Calculated properties

According to GGA-PBEsol, cubic ceric oxide (-1.6% equibiaxial strain in (001)) has a volume per atom of 12.9 Å³ per atom. As measured, unstrained CeO2 (Fm-3m) has a volume of 13.19 Å³/atom (295 K, diffraction).
According to HSE, tetragonal KCaAs (potassium calcium arsenide) in P4/nmm has a calculated direct gap Eg,dir of 2.215 eV.
At the r²SCAN+D3(BJ)-ATM level, tetragonal intermetallic BaCaMg in I4mm (-1% equibiaxial strain in (110)) shows a volume per atom of 40.7 Å³ per atom.
At the GGA-PBEsol level, tetragonal KAuC2 (potassium gold carbide) in P42/mmc shows an enthalpy of formation of 0.29 eV/atom.
At the SevenNet-l3i5 (machine-learned potential) level, tetragonal Zr6CN5 in P4/mmm shows an enthalpy of formation of -1.59 eV/atom.
According to GGA-PBEsol, cubic intermetallic Pd3Zn in Pm-3m has a volume per atom of 14.2 Å³ per atom.
At the GGA-PBEsol level, Sr2IrCuN2 in Pmmm (on the lattice of Ca2IrCuN2) shows a density of states N(E) averaged over approximately EF ± 0.2 eV of 0.334 states/eV per atom.
At the MACE-MPA-0+D3(BJ) (machine-learned potential) level, rhombohedral SrAlInSnO6 in R3 shows a volume per atom of 14.7 Å³ per atom.